DFT results

At the r2SCAN+D3(BJ) level, Te on the Br site (site 3 of 3) in NbBr4 (niobium bromide) (C2/m) (12.5% Te doping) (remark: doubtful) shows a lattice constant a of 12.37 Å.
At the DFT (PBE) level, Se on the N site (next to 3 Sc and 3 Y) in YScAlN3 (yttrium scandium aluminum nitride) (P3m1) (16.7% Se doping) shows a lattice constant a of 3.268 Å, a cell parameter along the c axis of 8.299 Å, a mean dopant-site bond length (CN = 6) of 2.768 Å and an atomic volume change ΔΩ/Ω_0 of 10.72 %.
According to DFT (PBEsol), S on the N site (next to 1 Ge and 2 Si) in GeSiN2O (P2_1) (8.33% S doping) has a lattice constant a of 5.432 Å, a lattice parameter b of 5.055 Å, a cell parameter along the c axis of 5.456 Å, a mean dopant-site bond length (CN = 3) of 2.263 Å and an atomic volume change ΔΩ/Ω_0 of 3.466 %.
At the DFT (r2SCAN) level, a sheet of Hf3Se5S shows a lattice constant a of 6.485 Å and a thickness t measured between outermost atomic centres of 3.122 Å.
At the DFT (PBE) level, S substituting for I (8-fold site) in Li4PbSe2I2 (P4/mmm) (12.5% S) shows a lattice constant a of 4.696 Å, a cell parameter along the c axis of 11.12 Å, a mean dopant-site bond length (CN = 8) of 2.598 Å and an atomic volume change ΔΩ/Ω_0 of -4.192 %.
At the DFT (PBEsol) level, ZnO (zinc oxide) (P4_2/mnm) shows a lattice constant a of 5.528 Å and a cell parameter along the c axis of 3.248 Å.
According to DFT (r2SCAN), K on the Ag site in AgAuF4 (silver gold fluoride) (Fmmm) (substituted fraction x = 1/4) has a lattice constant a of 8.158 Å, a lattice parameter b of 8.162 Å, a cell parameter along the c axis of 10.88 Å, a mean dopant-site bond length (CN = 8) of 2.636 Å and an atomic volume change ΔΩ/Ω_0 of 3.363 %.
At the DFT (PBEsol) level, In2Ga3As3Sb2 (Cm) shows a lattice constant a of 7.359 Å, a lattice parameter b of 4.249 Å and a cell parameter along the c axis of 17.62 Å.
At the DFT (PBEsol) level, breithauptite (NiSb) (P63/mmc) shows a lattice constant a of 3.914 Å, a cell parameter along the c axis of 5.078 Å, a density of 8.896 g cm⁻³, a mean NN distance of 2.565 Å and a closest atom–atom distance of 2.539 Å. In experiments on it, a = 3.907 Å (breithauptite, NiAs type, X-ray diffraction) and the density is 8.23 g/cm³ (breithauptite, specific gravity).
At the DFT (r2SCAN) level, S substituting for P (site 1 of 2) in Al4P2AsSb (R3m) (1 in 8) shows a lattice constant a of 4.036 Å, a cell parameter along the c axis of 39.28 Å, a mean dopant-site bond length (CN = 4) of 2.482 Å and an atomic volume change ΔΩ/Ω_0 of -0.334 %.
According to DFT (r2SCAN), C on the N site (site 2 of 4) in ordered Ga0.25Al0.75N (Pm) (substituted fraction x = 1/16) has a lattice constant a of 5.039 Å, a lattice parameter b of 3.143 Å, a cell parameter along the c axis of 5.433 Å, a mean dopant-site bond length (CN = 4) of 1.965 Å and an atomic volume change ΔΩ/Ω_0 of 1.022 %.
According to DFT (PBE), MgVAs2 (P63/mmc) has a lattice constant a of 3.531 Å and a cell parameter along the c axis of 13.51 Å.
At the DFT (PBEsol) level, FeCr2S4 (iron chromium sulfide) (I4_1/amd) shows a lattice constant a of 6.859 Å and a cell parameter along the c axis of 9.691 Å.
At the DFT (PBE) level, BiSb3Se3Te3 (P1) shows a lattice constant a of 4.228 Å, a lattice parameter b of 7.293 Å and a cell parameter along the c axis of 10.85 Å.
At the DFT (PBEsol) level, InAl5As6 (indium aluminum arsenide) (P3m1) shows a lattice constant a of 4.064 Å and a cell parameter along the c axis of 19.92 Å.
According to DFT (PBEsol), FeSb2 (iron antimonide) (Pnnm) has a lattice constant a of 5.774 Å, a lattice parameter b of 6.429 Å and a cell parameter along the c axis of 3.119 Å. When it is measured, a = 5.82, b = 6.52, c = 3.19 Å (marcasite, single crystal, on the paper's own axes).